First-principles data

[MS-B86bl] Ru2RhAl3 (P4/mmm), neutral Ru-site vacancy, 24-atom simulation cell, with respect to the elemental phases (remark: doubtful: it includes the strain energy of another functional's geometry): E_f = 1.60 eV
[HSE06] ordered Sr0.5Ca0.5SnTe2 (P2/m), substitutional Ge on the Sn site (site 1 of 2), site fraction 1/8 (remark: doubtful: it includes the strain energy of another functional's geometry): substitution energy E_sub = 0.78 eV
[SCAN+rVV10] cesium metaphosphate (Pnma), neutral O-site vacancy (2-fold site), 40-atom simulation cell, with respect to the elemental phases (remark: doubtful: it includes the strain energy of another functional's geometry): E_f = 4.34 eV
[r2SCAN+SOC] MgIr4Zn2Ga (P4/mmm), neutral Zn-site vacancy (site 1 of 2), periodic cell with 32 atoms: electronic density of states near the Fermi level (within about 0.4 eV) = 0.677 states/eV per atom
[LDA] BaIrPtGa2 (P4/nmm), neutral Ga-on-Ir antisite, 30-atom cell, from the pure elements (remark: doubtful: it includes the strain energy of another functional's geometry): E_f = 0.22 eV
[HSE06] (0 1 0) Cu3Nb2O8 surface (P-1), 4.8 Å thick (remark: not the ground state; doubtful: it includes the strain energy of another functional's geometry): surface formation energy = 1.22 J m-2
[HSE06] (10-11) Na2Li2PbSb2 surface (R-3m), 8.4 Å thick: surface formation energy = 0.49 J m-2
[r²SCAN] (0 0 1) orthorhombic perovskite yttrium indium oxide surface, 10.9 Å thick: VBM depth below vacuum = 5.85 eV
[TM] (1 0 1) Mg2TiAu3 surface (P4/mmm), 6.0 Å thick: magnetic moment per atom = 0.16 μB per atom
[HISS] (10-10) La3AuAl3Si2 surface (P-62m), 12.5 Å thick (remark: doubtful: it includes the strain energy of another functional's geometry): surface formation energy = 0.94 J m-2
[PET-MAD-S 1.6 (machine-learned potential)] Al4NP3 (Amm2), substitutional Zn on the Al site (next to 4 P), site fraction 1/24: substitution energy E_sub = 1.32 eV
[MVS] (1 0 0) PtGeS surface (Pca21), 5.9 Å thick: VBM depth below vacuum = 6.07 eV
[HSE06] Rb2Co2NiS4 (Fmmm), substitutional Au on the Ni site, site fraction 1/4: calculated largest energy gap near the Fermi level = 1.074 eV, calculated energy gap between occupied and unoccupied states = 1.074 eV, total magnetic moment per cell = 9 Bohr magnetons, highest spin moment of any atom = 1.101 Bohr magnetons
[HSE06] (11-20) Cs3K2AgSb2 surface (R-3m), 9.3 Å thick: electron affinity = 2.10 eV
[r²SCAN] Zr2AsN (P4/mmm): density = 6.831 g/cm^3, mean nearest-neighbor separation = 2.543 Å, average nearest-neighbor distance around N (CN = 6) = 2.545 Å, average nearest-neighbor distance around As (CN = 6) = 2.545 Å
[HSE06] GaGe2Bi (I-42d), substitutional Sb on the Ge site, site fraction 1/16: substitution energy E_sub = 0.13 eV
[AM05] LaCuO3 (R-3c), substitutional Mg on the La site, 25% Mg substitution: electronic density of states near the Fermi level (within about 0.4 eV) = 0.327 states/eV per atom
[PET-OMat-S (machine-learned potential)] ZrScTi2Ni8Al4 (I4/mmm): bulk modulus B0 = 152 GPa
[r2SCAN+D3(BJ)] Cd2Hg3ZnSe6 (P3m1), neutral antisite Se on the Hg sublattice (site 3 of 3), 36-atom simulation cell, with respect to the elemental phases: E_f = 1.70 eV
[r2SCAN+D3(BJ)] TaSn3SSe7 (P3m1), substitutional Y on the Ta site, site fraction 1/4: substitution energy E_sub = -3.38 eV
[HSEsol] (11-20) zinc selenide surface (R3m), 4.0 Å thick (remark: doubtful: it includes the strain energy of another functional's geometry): surface formation energy = 0.33 J m-2; vs lab value: ZnSe (F-43m): surface energy = 0.6 J/m² ((110) face, fracture energy, fracture experiments)
[HISS] (1 0 0) CoPdNi surface (C2/m), 15.9 Å thick: magnetic moment per atom = 1.13 μB per atom
[PBEsol] Sr2FeAlO6 (P4/mmm) (remark: doubtful): electronic density of states near the Fermi level (within about 0.4 eV) = 0.333 states/eV per atom, spin polarization near EF = -8.34 %
[LDA] NiCuSb2 (P-3m1): cell volume per atom = 17.6 Å3/atom; vs lab value: volume = 18.26 Å³/atom (diffraction)
[PBEsol] La5Si2Te (Fmmm), neutral antisite Te on the Si sublattice (site 1 of 2), 32-atom simulation cell, with respect to the elemental phases: E_f = -1.29 eV
[LAK] PdAuO2 (P63/mmc): electronic density of states near the Fermi level (within about 0.4 eV) = 0.566 states/eV per atom
[PBEsol] Pt4NiCu11 (Fmmm), Mg substituting for Cu (site 5 of 5), 1 in 22: substitution energy E_sub = -0.94 eV
[PBEsol] Na2TiNi2S4 (C2/m), (010) surface, 7.0 Å film: electronic density of states near the Fermi level (within about 0.2 eV) = 0.852 states/eV per atom
[optPBE-vdW] Zr4GaSi, (101)-oriented slab, thickness ≈ 8 Å, indices referred to the ordered cell, Cd substituted for the outermost Ga: electronic density of states near the Fermi level (within about 0.2 eV) = 1.053 states/eV per atom
[rVV10] Heusler MnCo2Si: electronic density of states near the Fermi level (within about 0.4 eV) = 0.369 states/eV per atom, spin polarization near EF = 70.58 %, highest spin moment of any atom = 2.906 Bohr magnetons; vs lab value: ordered moment = 3.6 μB (L21, for Mn)
[AM05] TiSiGe (Fdd2) (remark: doubtful: it includes the strain energy of another functional's geometry): excess enthalpy over a mechanical mixture of Fddd TiSi2 and Fddd TiGe2 = 23.68 meV atom⁻¹
[HSE06] gallium(III) sulfide, freestanding sheet: VBM depth below vacuum = 7.29 eV